formula; space group; case; method; remark; result; experiment
ordered Ge₁.₅SnSi₀.₅N₄; Pm; +3% uniaxial deformation along [100], cell otherwise fixed; PBEsol+D3(BJ); -; calculated band gap 1.18 eV; -
TiIrSe₄; P2/m; -; rVV10; -; formation energy -0.62 eV per atom; -
ScAlO3; R32; +1.5% biaxial strain in the (10-10) plane; rigid-ion Morse (force field); -; volume 10.3 Å3/atom; unstrained ScAlO3 (Pnma): volume 9.30 Å³/atom (293 K, diffraction)
HP3-silicon(IV) sulfide; -; -; GGA-PBE; -; calculated band gap 2.83 eV; -
LaTiO₃ (lanthanum titanium trioxide); R-3c; under 2 GPa pressure; PET-OMAD-S (machine-learned potential); -; volume 12.0 Å3/atom; LaTiO3 (Pm-3m) at ambient pressure: volume 12.05 Å³/atom (diffraction)
InGa₃Al₂N₆; P3m1; -; PET-OMAD-S (machine-learned potential); -; volume 11.7 Å3/atom; -
RuPdGeSi; Pmn2₁; -; SevenNet-0 (machine-learned potential); -; lowest zone-centre optic mode frequency (negative when imaginary) 60.14 cm^-1; -
ScInGa2O6; R3; -; MACE-MPA-0 (machine-learned potential); -; "second-order elastic constant C44 63.47 GPa; polycrystalline Poisson's ratio ν (Hill average) 0.307; v_L (polycrystal) 6.577 km s⁻¹; polycrystalline transverse sound velocity 3.468 km s⁻¹; Debye temperature Θ_D from the average sound velocity 515.8 K"; -
Mg₄CdZnO₆; P2/m; -; mBJ; -; calculated band gap 4.56 eV; -
TiVO₄; Cmmm; using the CrVO₄ cell parameters; GGA-PBE; -; total magnetic moment per atom 0.17 μB per atom; -
In₂GaN₃; P3m1; -; HSEsol; -; calculated band gap 0.90 eV; -
Ge₆SSe₂Te₃; C2/m; -; rSCAN; doubtful: it includes the strain energy of another functional's geometry; formation energy -0.05 eV per atom; -
ordered Sn₀.₅Si₀.₅O₂; Cc; -1.5% uniaxial deformation along [100], cell otherwise fixed; GGA-PBE; -; calculated lowest direct bandgap 2.911 eV; -
Sn2Ge5Si5; P3m1; -; GGA-PBEsol; -; volume 23.4 Å3/atom; -
Nb₆AsP₅; Imm2; under uniaxial strain of +0.8% in the [010] direction; GGA-PBEsol; -; "DOS within ~0.4 eV of E_F 0.264 states/eV per atom; strain energy 0.705 meV per atom; uniaxial tensile stress (negative in compression) 1.936 GPa"; -
ordered In₀.₅GaAl₀.₅O₃; R3; -; revPBE; -; formation energy -1.84 eV per atom; -